Simulation summary

tetragonal MgSc₂Fe in P4/mmm, -1% biaxial strain parallel to (001) / revTPSS (remark: doubtful) / mean Fermi velocity: 3.369 10⁵ m/s
PdSn in Pnma / r²SCAN / volume: 20 Å³ per atom [experiment: volume 18.74 Å³/atom (diffraction)]
Ba2NiI in P21/m / PBEsol+DMFT / largest lasting moment of a d shell in the paramagnet: 0.006 μB / largest instantaneous moment of a d shell: 0.436 μB / mass enhancement of the quasiparticles: 1.000
C3H9ClSi in P21/m, +3% biaxial strain in the (100) plane / r²SCAN+rVV10 / calculated band gap: 6.3 eV
monoclinic CsTiSe₂ in C2/c, -3% biaxial strain parallel to (100) / PBEsol+DMFT / calculated band gap: 0.0 eV
tetragonal Sr₂CuO₂Cl₂ in I4/mmm / r²SCAN / calculated band gap: 0.0 eV [experiment: optical gap 2.0 eV (roughly, at the peak of the charge-transfer exciton, at an unstated temperature, from the optical absorption spectrum)]
monoclinic Fe₃Ni in P2/m, under uniaxial strain of +1% in the [100] direction / LDA (VWN) / net moment: 2.0 μB per atom
hexagonal Pt₂Te in P6₃/mmc / PBEsol / energy of formation: -0.2 eV per atom